Task: estimate the Stillinger-Weber (force field) result for rhombohedral Hg2 S5 Se1 Zn4 in #160 (biaxially strained by +1% in the (0001) plane).
Answer: cell volume per atom 22 Å^3/atom

Task: estimate the HSE06 result for metacinnabar (HgS).
Answer: calculated energy gap 0.2 eV
Experimentally, HgS (F-43m) has an optical gap of 0.54 eV (film, absorption edge from transmission and reflection).

Task: estimate the PET-MAD-S 1.6 (machine-learned potential) result for BaCdIn3 in I-4m2 (-1% uniaxial strain along [100]).
Answer: strain energy per atom 0.550 meV atom⁻¹ and axial stress under uniaxial loading (tensile positive) -0.570 GPa

Q: What does DD-r²SCANH give for trigonal Ca1 O6 Te1 Ti1 in #149?
A: The calculated smallest direct gap is 5.750 eV.

Task: estimate the mBJ result for tetragonal Ag1 Ba2 O4 Sc1 in #123.
Answer: directionally averaged hole effective mass (harmonic mean) 1.162 mₑ

Q: What does HSE06 give for cubic Al1 Cu1 Ni1 Ti1 in #216 (biaxially strained by +0.5% in the (001) plane)?
A: The calculated energy gap is 0.0 eV.

Task: estimate the PBEsol result for CsLuSeTe in R3m.
Answer: cell volume per atom 33 Å^3/atom

Q: What does HSE06 give for monoclinic Cd2 K2 Sn1 Te4 in #12?
A: The calculated energy gap is 1.5 eV.

Task: estimate the PET-MAD-S 1.6 (machine-learned potential) result for trigonal Al3 As1 P1 Sb1 in #156.
Answer: minimum optical phonon frequency ω_min at the Γ point (imaginary modes negative) 59.14 cm⁻¹, mean κ_lat (T = 300 K) 31.39 W/m-K, lattice thermal conductivity perpendicular to the c axis at room temperature 36.48 W/m-K, lattice contribution to the c-axis thermal conductivity at room temperature 21.21 W/m-K and Tr(κL)/3 at room temperature with zero isotopic mass variance 31.70 W/m-K

Q: What does HISS give for Ni2Al3In in Pn-3m?
A: The cell volume per atom is 16 Å^3/atom.

Q: What does PBEsol give for rhombohedral F3 N1 O4 Sn3 in #146?
A: The directionally averaged hole effective mass (harmonic mean) is 3.875 mₑ.

Task: estimate the rVV10 result for Au2Tl2I3Br5 in P1 (+3% biaxial strain in the (001) plane, other dimensions held) (remark: without LO-TO splitting).
Answer: highest phonon wavenumber at q = 0 (without LO–TO splitting) 215 cm⁻¹

Task: estimate the PET-OMat-S (machine-learned potential) result for Fe3Al in Fm-3m (+3.6% biaxial strain in the (111) plane, other dimensions held).
Answer: minimum optical phonon frequency ω_min at the Γ point (imaginary modes negative) 165.3 cm⁻¹

Task: estimate the PBEsol result for V2SiO5 in I41/amd (-1.5% uniaxial strain along [001]).
Answer: density of states N(E) averaged over approximately EF ± 0.4 eV 0.599 states/eV per atom, spin polarization near EF 78.13 %, largest local spin magnetic moment μ_spin 1.423 μ_B, strain energy per atom 1.325 meV atom⁻¹ and axial stress under uniaxial loading (tensile positive) -2.525 GPa

Task: estimate the r2SCAN result for monoclinic Ag3 Cd1 Pt6 in #6 (biaxially strained by +1.5% in the (010) plane).
Answer: cell volume per atom 16 Å^3/atom

Task: estimate the PBEsol result for Pd2Cl5F3 in Cm (-3.6% biaxial strain in the (001) plane, other dimensions held).
Answer: minimum optical phonon frequency ω_min at the Γ point (imaginary modes negative) 41.65 cm⁻¹